Calculated properties

With PBEsol, we obtain for CuSiPS (R3m) a formation energy of -0.4 eV/atom.
With PBEsol, we obtain for Ca2AuIn (P4/mmm) (remark: doubtful) an average Fermi velocity of 5.237 10⁵ m/s.
Calculations on Ga4AlP2As3 (R3m) (+3% (0001) biaxial strain) with HSE06 (remark: without LO-TO splitting) yield a highest optical phonon frequency at Γ of 402 1/cm.
Calculations on Mg3Hf2TiIr3Al3 (Imm2) with PBEsol yield an average volume per atom of 16 Å^3/atom.
Calculations on Hf2CP (P63/mmc) with LDA yield a calculated energy gap of 0.0 eV.
Calculations on Nb2CuCS2 (P3m1) (-1.5% (11-20) biaxial strain) with PET-OMat-S (machine-learned potential) yield a strain energy per atom of 5.924 meV/atom and a half-trace of the in-plane stress tensor (compression negative) of -4.174 GPa.
Calculations on MgHgBeS3 (Imm2) (-3% (001) biaxial strain) with PBEsol yield a strain energy per atom of 8.785 meV/atom and a half-trace of the in-plane stress tensor (compression negative) of -2.406 GPa.
With PBEsol, we obtain for Ag2Au2SnPbO4 (C2) (remark: doubtful) a static dielectric constant ε0 of 16.
Measurements on MgO (Fm-3m) find a refractive index of 1.74 (at 589 nm). Calculations on CsCl-type magnesium monoxide with HSE06+BSE yield an index of refraction at 589 nm (excitons included) of 1.962.
In the lab, unstrained Ag (Fm-3m) shows a volume of 17.05 Å³/atom (293 K, diffraction). Calculations on Ag (Fm-3m) (+1.5% biaxial strain in the (111) plane) with PBEsol yield an average volume per atom of 17 Å^3/atom.
Calculations on PdPt3Zn4 (P4/mmm) (in the PdAu3Zn4 lattice) with HISS yield a DOS near EF (about ±0.2 eV) of 0.374 states/eV per atom.
When unstrained CdSe (sphalerite, F-43m) is measured, the band gap is 1.7 eV (300 K, direct). With HSE06, we obtain for zinc-blende cadmium(II) selenide (F-43m) (uniaxial strain ∥ [111]: +1.5%) a calculated energy gap of 1.5 eV.
Calculations on AlTaO4 (C2/m) (on the lattice of GaTaO4) with optB86b-vdW yield a calculated energy gap of 4.2 eV.
With r2SCAN, we obtain for CuIn (P63/mmc) (uniaxial strain ∥ [1-100]: +3%) a length of lattice vector a of 4.249 angstrom, a ρ_calc of 7.929 g cm⁻³, a nearest-neighbor distance averaged over all atoms of 2.583 angstrom, a longest Cu–X distance (X = first-shell neighbor) of 2.721 angstrom and a mean strain normal to the load axis of -1.250 %.
With PBEsol+D3, we obtain for MgGa2Se4 (P-42m) an average volume per atom of 24 Å^3/atom.
Calculations on Al4PAsSb2 (R3m) with PBEsol yield a bulk modulus K of 63 GPa.
With PBEsol+D3, we obtain for SrCa3Cl8 (Pm-3m) (remark: doubtful: it includes the strain energy of another functional's geometry) a ΔE_mix vs. Fm-3m SrCl2 and Fm-3m CaCl2 of 6.224 meV/atom.
Calculations on SrZrF6 (strontium hexafluorozirconate) (Fm-3m) with SevenNet-l3i5 (machine-learned potential) yield a lowest zone-center optical phonon frequency (negative if imaginary) of -30.06 1/cm.
Calculations on ScAgSn (P-6m2) with optB88-vdW yield a calculated energy gap of 0.0 eV.
Calculations on B4PAsSb2 (Amm2) (-1.5% (010) biaxial strain) with r2SCAN yield an average volume per atom of 15 Å^3/atom.
Calculations on MgScRh (P-62m) with MACE-MPA-0 (machine-learned potential) yield a formation energy of -0.6 eV/atom.
Calculations on CaCdAsH (P63mc) (in the CaCdPH lattice) with GW (G0W0@HSE06) yield a calculated energy gap of 2.2 eV.
Calculations on SrNiP (P-6m2) with MACE-MPA-0 (machine-learned potential) yield a G_VRH of 43.64 GPa, a VRH Young's modulus of 108.9 GPa, an elastic modulus C11 of 150.3 GPa, an elastic modulus C12 of 52.92 GPa, an elastic modulus C13 of 35.05 GPa and an elastic modulus C33 of 111.5 GPa.
With PET-OMAD-S (machine-learned potential), we obtain for Mo3AlGa2Sb3 (Fmm2) (-2.4% (100) biaxial strain) a lowest zone-center optical phonon frequency (negative if imaginary) of 104.7 1/cm.
Calculations on MgCd5S2Te4 (P3m1) with PBEsol yield a G_VRH of 13.69 GPa, a VRH Young's modulus of 37.24 GPa, an elastic modulus C11 of 63.10 GPa, an elastic modulus C12 of 36.50 GPa and an elastic modulus C13 of 31.98 GPa.
Calculations on LaMo5 (P4/mmm) with PBEsol yield a length of lattice vector a of 3.156 angstrom, a length of lattice vector c of 10.61 angstrom, a ρ_calc of 9.728 g cm⁻³ and a nearest-neighbor distance averaged over all atoms of 2.754 angstrom.
Calculations on LaH2Br (R-3m) with rVV10 yield a lowest zone-center optical phonon frequency (negative if imaginary) of 42.78 1/cm.
With SG4, we obtain for CdZn3W4O16 (P2) a calculated direct gap Eg,dir of 2.990 eV.
With OFR2, we obtain for MoZr2C3 (P3m1) a formation energy of -0.1 eV/atom.
Calculations on InGa3N2As2 (R3m) with HISS yield an average volume per atom of 17 Å^3/atom.
With LDA, we obtain for N3Cl (Cmc21) (at 8 GPa) a lowest zone-center optical phonon frequency (negative if imaginary) of 107.4 1/cm.
Calculations on RbCl2F (P4/mmm) (+1% [100] uniaxial strain, lateral dimensions fixed) with HSE06 (remark: without LO-TO splitting) yield a highest optical phonon frequency at Γ of 496 1/cm.